First-principles data

Sn2SiGe5 [#8] / HSE06 / ΔE_mix vs. Imm2 SnSi3 and Imm2 SnGe3: 7.863 meV/atom
PbCdSe2 (lead cadmium selenide) [#26] / r2SCAN (remark: without LO-TO splitting) / highest Γ-point phonon frequency: 190 1/cm
Mg2Pb2SnS5 (magnesium lead tin sulfide) [#160], under 2 GPa pressure / HSE06 / atomic volume: 22 Å^3/atom
Rb2PbO3 (rubidium lead oxide) [#36] / r²SCAN+rVV10+SOC / atomic volume: 20 Å^3/atom; vs measured: volume 20.34 Å³/atom (diffraction)
Zr3SSe5 [#156], under 2 GPa pressure / r²SCAN+D3(BJ) / calculated min. direct gap: 1.080 eV
KNaO6At2 [#146] / LDA (remark: doubtful: it includes the strain energy of another functional's geometry) / ΔE_f: -1.3 eV/atom
intermetallic BaPdInAl2 [#107] / HSE06 / lowest optical phonon frequency at Γ (imaginary shown as negative): 70.50 1/cm
intermetallic CaLaAuCu [#216] / r2SCAN / elastic stiffness constant C44: 23.74 GPa / Poisson's ratio (Voigt–Reuss–Hill average): 0.327 / longitudinal wave speed c_L in a polycrystal: 3.470 km/s / isotropic aggregate V_S: 1.760 km/s / elastic Debye temperature θ_D: 202.9 K
CsYCdSe3 (cesium yttrium cadmium selenide) [#63] / PBEsol / calculated min. direct gap: 2.089 eV; vs measured: optical gap 2.54 eV (for light along the 11.1 Å axis, at an unstated temperature, by optical absorption, on a single crystal)
MoWS6 [P4/n] / PBEsol (remark: doubtful: it relaxed to a cell whose proportions differ from the given one's by over 8%) / directionally averaged hole effective mass (harmonic mean): 0.853 m0 / VRH shear modulus G: 19.88 GPa / Young's modulus (Voigt–Reuss–Hill average): 48.86 GPa / elastic stiffness constant C11: 146.4 GPa / elastic stiffness constant C12: 32.79 GPa
Cs2AsOF5 [I4mm] / MACE-MPA-0 (machine-learned potential) / atomic volume: 22 Å^3/atom
NaBaSF [#129], uniaxially strained by +1.2% along [001] / r2SCAN / calculated min. direct gap: 3.882 eV
Pb3MgSe2Te2 [#160], biaxially strained by +1% in the (10-10) plane / SevenNet-0 (machine-learned potential) / lowest optical phonon frequency at Γ (imaginary shown as negative): 31.09 1/cm
GeSi2 [#164] / PBEsol / atomic volume: 21 Å^3/atom
KAgTe [P63/mmc] / HSE06 / atomic volume: 33 Å^3/atom
InAl3N2As2 [#156], under 10 GPa pressure / rev-vdW-DF2 / atomic volume: 16 Å^3/atom
D019 MoIr3 / BEEF-vdW / density of states N(E) averaged over approximately E_F ± 0.2 eV: 0.650 states/eV per atom
intermetallic MoRu2Ni2 [#107] / PET-OMat-S (machine-learned potential) / bulk modulus: 236 GPa
intermetallic TaFe2In [#225] / r²SCAN+rVV10 / atomic volume: 14 Å^3/atom
Ge4S2SeTe [#99] / LAK / atomic volume: 25 Å^3/atom
ZnSiPSb [#9], biaxially strained by -1.5% in the (001) plane / r2SCAN / largest Si–ligand distance in the first coordination shell: 2.564 angstrom / strain perpendicular to the (001) plane: 1.389 %
AgPb2Br5 (silver lead bromide) [#15], under 1.5 GPa pressure / PBEsol0+SOC / calculated band-gap energy: 3.0 eV
InGaSTe [#164] / PBEsol+D3 / bulk modulus: 33 GPa
VNi2Si3 (vanadium nickel silicide) [#115] / SevenNet-l3i5 (machine-learned potential) / ΔE_f: -0.3 eV/atom